Simulation summary

## K3NaBe2F8 (P-3m1)
r2SCAN+rVV10 results
remark: without LO-TO splitting
highest zone-center phonon frequency: 948 cm-1

## TlNbI6 (R-3)
r2SCAN+rVV10 results
remark: without LO-TO splitting
highest zone-center phonon frequency: 156 cm-1

## CaBeO2 (I-42d)
DFT-r2SCAN results
remark: without LO-TO splitting
highest zone-center phonon frequency: 704 cm-1

## RaCaPb2F8 (P4/mmm)
DFT-r2SCAN results
remark: without LO-TO splitting
highest zone-center phonon frequency: 350 cm-1

## Ca3PN (R-3c)
r2SCAN+rVV10 results
remark: without LO-TO splitting
highest zone-center phonon frequency: 473 cm-1

## Cs2SrHfO4 (Pc)
DFT-r2SCAN results
remark: without LO-TO splitting
highest zone-center phonon frequency: 740 cm-1

## Nb2O5 (I-4)
DFT-r2SCAN results
remark: without LO-TO splitting
highest zone-center phonon frequency: 989 cm-1
measured: Nb2O5 (H, P2/m): highest zone-centre phonon = 995 cm⁻¹ (298 K)

## cubic NaTaO3
r2SCAN+rVV10 results
remark: without LO-TO splitting
highest zone-center phonon frequency: 598 cm-1

## NaGaO2 (I-42d)
DFT-r2SCAN results
remark: without LO-TO splitting
highest zone-center phonon frequency: 738 cm-1

## Hf3O4F4 (Cmmm)
DFT-HSE06 results
remark: without LO-TO splitting
highest zone-center phonon frequency: 860 cm-1

## zircon-type TbAsO4
DFT-PBEsol results
remark: without LO-TO splitting
highest zone-center phonon frequency: 859 cm-1
measured: highest zone-centre phonon = 888 cm⁻¹ (polarised Raman)

## TlScO2 (Pmmn)
DFT-r2SCAN results
remark: without LO-TO splitting
highest zone-center phonon frequency: 580 cm-1

## 2H-YCuO2 (P6_3/mmc)
DFT-HSE06 results
remark: without LO-TO splitting
highest zone-center phonon frequency: 728 cm-1

## LiBF4 (Cmcm)
DFT-r2SCAN results
remark: without LO-TO splitting
highest zone-center phonon frequency: 1169 cm-1

## BaTaNbO6 (Pc)
DFT-r2SCAN results
remark: without LO-TO splitting
highest zone-center phonon frequency: 835 cm-1

## HgTaVO6 (Cm)
r2SCAN+D4 results
remark: without LO-TO splitting
highest zone-center phonon frequency: 929 cm-1